Calculated properties

(0001) Co3Sn2 surface (R-3m) | r²SCAN | surface energy: 0.91 J/m²
(1-11) ordered SrTa1.875Nb0.125O6 surface (P1) | r²SCAN | surface energy: 1.27 J/m²
Al2SeO6 (Pnnm) | r²SCAN | density: 4.49 g/cm³ | energy above competing phases: 38 meV/atom | cohesive energy: 5.05 eV/atom
AlC2Zr4 (Cmcm) | r²SCAN | mean surface energy of the equilibrium shape: 1.93 J/m² | share of the equilibrium shape on its main form of face: 41.1 % | flatness of the equilibrium shape: 1.02 | elongation of the equilibrium shape: 1.02 | sphericity of the equilibrium shape: 0.91 | formation energy of a 5 nm particle: -0.466 eV per atom
Fe3GaAl (R-3m), (10-11) surface | r²SCAN | work function: 4.35 eV
CuGe24P6PtSi32 (P1) | r²SCAN | energy of formation: 0.01 eV per atom
La16Si23CO72 (Cm) | r²SCAN | volume: 14.3 Å³ per atom
Ag2GeSTe3Zn (Cm) | HSE06+D3 | volume: 26.8 Å³ per atom
InSiTe3 (P-31m), In antisite on the Te site | the study of a defect in HSE06 (in r2SCAN+rVV10's lattice) | defect's donor level by HSE06, below the conduction-band bottom: 0.05 eV | defect's acceptor level by HSE06, above the valence-band top: 0.97 eV | defect's deepest level by HSE06, from the nearer band edge: 0.34 eV
tetragonal O4PY | r²SCAN | net moment: 0.00 μB per atom
ordered Ba0.0625Sr0.9375O (Im-3m) | r2SCAN+rVV10 | density: 5.14 g/cm³ | energy above competing phases: 8 meV/atom | cohesive energy: 5.43 eV/atom
ordered In0.75Ga1.25O3 (Ia-3d) | r²SCAN | volume: 11.1 Å³ per atom
(111) Al3Fe2Si surface (Fd-3m), slab: large | learned potential, on a structure that it relaxed and DFT didn't | adsorption energy of H by a learned potential, on a structure that it relaxed and DFT didn't: -0.78 eV | adsorption energy of N by a learned potential, on a structure that it relaxed and DFT didn't: -2.27 eV | adsorption energy of H less that of N by a learned potential, on a structure that it relaxed and DFT didn't: 1.49 eV
(110) As2Cd surface (I4_122) | r2SCAN+D3 | semilocal ionisation energy: 4.43 eV | semilocal electron affinity: 3.80 eV
Cu9La3Pd2 (Immm) | r²SCAN | energy of formation: -0.26 eV per atom
Al32Cu16F (I-42m), spin-restricted | r²SCAN | calculated band gap: 0.00 eV
Ca2MoO5 (C2) | r²SCAN | bulk modulus: 80 GPa
CuSn3Sr2 (Fmmm) | r²SCAN | energy of formation: -0.56 eV per atom
MgCdSe2 (P-4m2) | HISS | calculated band gap by HISS: 2.91 eV | calculated excess of the least direct gap over the band gap by HISS: 0.00 eV
(110) ordered AgIn0.5Ga0.5TeSe surface (C2) | r2SCAN+rVV10 | semilocal electron affinity: 4.63 eV | semilocal ionisation energy: 5.37 eV
tetragonal C2Ce (I4/mmm) | r2SCAN+rVV10 | volume: 15.2 Å³ per atom [experiment: volume = 16.21 Å³/atom (diffraction)]
InRuO4 (P21/c) | r2SCAN+rVV10 | density: 6.67 g/cm³ | energy above competing phases: 8 meV/atom | cohesive energy: 4.87 eV/atom
InSiS3 (R-3) | r2SCAN+rVV10 | bulk modulus: 37 GPa
Ti11O14 (C2/m) | r²SCAN | volume: 10.0 Å³ per atom
ordered Zr0.25Ti0.75 (P6_3/mmc) | r²SCAN | energy of formation: 0.04 eV per atom
(001) Co3HfSi2 surface (Pmmn) | PET-MAD, on structures that it relaxed and DFT didn't (remark: on (001), with the saddle 0.83 eV below the gas) | barrier to splitting gaseous H2O by a learned potential, which relaxed the structures: 0.00 eV
(100) Ag4Se8Sn3 surface (P4_132) | r2SCAN+rVV10 | surface energy: 0.44 J/m²
(331) NiSnZn surface (F-43m), spin-restricted | r²SCAN | surface energy: 1.18 J/m²
Ga2MgTe4 (I-4) | r2SCAN+rVV10 | shear modulus: 17 GPa | Young's modulus: 44 GPa
Bi8Br4RuS16Sb3 (C2/m) | r2SCAN+rVV10 | volume: 23.9 Å³ per atom
(110) chalcopyrite InLiSe2 surface | r2SCAN+rVV10 | semilocal electron affinity: 4.08 eV | semilocal ionisation energy: 6.30 eV
ordered Ge0.1Si2.9N4 (Pm) | r²SCAN | shear modulus: 129 GPa | Young's modulus: 332 GPa